First-principles data

Formula, Symmetry, Method, Mean atomic volume [Å3/atom], expt.
BiK₂NbO₆, Fm-3m, PBE, 14.0, -
CoNi₃Si₈, Pm-3m, GFN1-xTB (tight binding), 14.5, -
Hf₃NiSi₄, Pm, LDA, 15.4, -
Pb₃SSe₂, Immm, PBEsol, 27.4, -
AlBGaIn₂Sb₅, C2, r²SCAN, 28.9, -
Li2CaSiO4, I-42m, PBEsol, 10.2, volume = 10.33 Å³/atom (diffraction)
α-cesium lead tribromide, -, PET-OMAD-S+D3(BJ) (machine-learned potential), 38.9, volume = 40.45 Å³/atom (diffraction)
GeSSeSn, R3m, r²SCAN, 24.7, -
Pd₃Pt₅Se₈, P1, PET-OMat-S (machine-learned potential), 20.4, -
caesium hexachloroplumbate(IV) (Cs₂PbCl₆), I4/mmm, PET-OMAD-S (machine-learned potential), 31.5, Cs2PbCl6 (Fm-3m): volume = 31.57 Å³/atom (diffraction)
GaO₃Sc, R3c, PET-OMAD-S (machine-learned potential), 10.6, -
Ti6GaAl5, C2/m, PBEsol, 15.7, -
AlGa₂InP₄, I-42m, PBE, 22.2, -
NbP₂Ta, Pc, PBEsol, 15.5, -
HfN₂Zr, P4/mmm, PET-MAD-S 1.6 (machine-learned potential), 11.9, -
Al₂GaInTe₄, I222, PBEsol, 27.3, -